DFT results

- SiSSe, freestanding sheet: DFT (PBE) (remark: doubtful) electron affinity (EA) 5.3 eV
- cobalt disilicide (CoSi2), (110)-oriented film, about 8 Å thick: DFT (PBE) DOS within ~0.2 eV of E_F 0.658 states/eV per atom
- B4N3As in P3m1: DFT (PBEsol) a 2.701 Å, length of lattice vector c 9.439 Å
- WMoSe4 in P-6m2, under -1.6% of biaxial strain in the (0001) plane: HSE06@PBE computed largest gap near E_F 1.288 eV, computed energy gap between occupied and unoccupied states 1.288 eV; vs experiment: Mo0.5W0.5Se2 (monolayer, P63/mmc): optical gap 1.65 eV (monolayer, 12 K, photoluminescence)
- ordered Zr0.25Ti0.75N(110) surface in P4/mmm, 8.6 Å film: DFT (PBEsol) E_vac − E_F 2.6 eV
- MoTa3W4 in Pm: DFT (PBE) DOS within ~0.4 eV of E_F 0.804 states/eV per atom, energy relative to the composition-weighted average of WMo and WTa in their Ama2 forms 4.878 meV per atom
- Ge4S2SeTe in Pm, freestanding sheet, 1 layer: HSE06@PBE computed band gap 0.7 eV
- InGaTe2 in P-6m2, Pb substituting for Ga, 12.5% Pb: optB86b-vdW (remark: doubtful) total spin magnetic moment of the cell 0.366 Bohr magnetons, largest atomic spin magnetic moment 0.047 Bohr magnetons
- ordered Ge0.25Si0.75 in Pmm2, Si-site Ga (Ga_Si) (site 6 of 6), 11.1% Ga: DFT (PBEsol) (remark: doubtful) avg. dopant–NN distance (4 neighbors) 2.414 Å, relative change in volume per atom 1.256 %
- iron(II) oxide (FeO) in P42/mmc: DFT (PBE) (remark: not the ground state) Fermi-level density of states 0.840 states/eV per atom, electron spin polarization in an energy window around E_F -72.92 %, largest atomic spin magnetic moment 1.850 Bohr magnetons; vs experiment: FeO (Fm-3m): ordered moment 4.03 μB (for Fe, for the composition Fe₀.₉₉O, at 8 K, by neutron diffraction, on a powder)
- Ga4Al4N4AsP3 in R3m: MACE-MPA-0 (machine-learned potential) volume per atom 16 Å^3/atom
- TaInS2Se2(001) surface in P21/c, 6.3 Å film: r2SCAN meta-GGA (remark: doubtful: it includes the strain energy of another functional's geometry) surface energy γ 0.2 J m⁻²
- NiRu in C2/m: DFT (PBE) DOS within ~0.2 eV of E_F 1.132 states/eV per atom, Fermi velocity averaged over the Fermi surface 3.366 10⁵ m/s
- Pd2LaSb2 in P4/nmm, Sb-site Ge (Ge_Sb) (5-fold site), 12.5% Ge: DFT (PBEsol) DOS within ~0.4 eV of E_F 0.436 states/eV per atom
- SnSTe in P3m1, freestanding sheet, 2 layers: rev-vdW-DF2 E_vac − E_F 5.7 eV
- antimony trisulfide (Sb2S3) in R-3m, freestanding sheet, 3 layers: PBEsol+D3(BJ) ionisation energy 5.6 eV